DFT results

SCAN run on hexagonal diamond Si (P63/mmc), +2.4% uniaxial strain along [1-100] finished: V/N = 20.4 A^3/atom; vs lab value: unstrained Si (Fd-3m): volume = 20.02 Å³/atom (diffraction)